RbHS in Cmcm, at 4.5 GPa; r2SCAN meta-GGA; ε$_s$ 6.7
antimony sulfobromide in C2/m, at 2 GPa; r2SCAN+D3(BJ); volume per atom 25.3 Å³ per atom [lab value: SbSBr (Pnma) at ambient pressure: volume 26.75 Å³/atom (diffraction)]
Si$_2$S$_3$ in R$\bar{3}$m; r2SCAN+rVV10+SOC; near-Fermi-level density of states (DOS, window half-width ≈ 0.2 eV) 0.166 states/eV per atom
Li$_4$SrN$_2$ in I4$_1$/amd; r2SCAN meta-GGA; directional harmonic mean hole mass ⟨1/m$_h$*⟩⁻¹ 4.131 m_e